First-principles data

crystal  space group  system  experiment  functional  phonon thermal conductivity along c at 300 K from Boltzmann transport calculations with the HSE06 hybrid functional [W m⁻¹ K⁻¹]
rhombohedral Na2InHf2O2N3  R-3m, No. 166  temperature: 300  -  HSE06  2.75
orthorhombic Ca3Ta2Nb4O12  Pmm2, No. 25  temperature: 300  -  HSE06  30.13
trigonal Re2SiO6  P-31m, No. 162  temperature: 300  -  HSE06  58.43
zincblende zinc(II) sulfide  -  temperature: 300  thermal conductivity 0.264 W/(cm K) (zincblende, 273 K)  HSE06  35.37
orthorhombic BeSiO3  Aem2, No. 39  temperature: 300, grain: 20  -  HSE06  43.51
Cu2Nb4O11  Cc  temperature: 300  -  HSE06  2.66
Fe2VAl  Fm-3m  temperature: 300  thermal conductivity 22.8 W/(m K) (polycrystal, 300 K, less the electrons' part, measured total less the Wiedemann-Franz part)  HSE06  104.75
trigonal LiAlSi7As2  P3m1, No. 156  temperature: 300  -  HSE06  4.30
triclinic LiLa2VO6  P-1, No. 2  temperature: 300  -  HSE06  2.16
hexagonal WSi4As2P4  P-6m2, No. 187  temperature: 300  -  HSE06+D3  2.22
delafossite CuRhO2  -  temperature: 300  -  HSE06  100.79
ZnBeVBO6  C2  temperature: 300, grain: 20  -  HSE06  9.91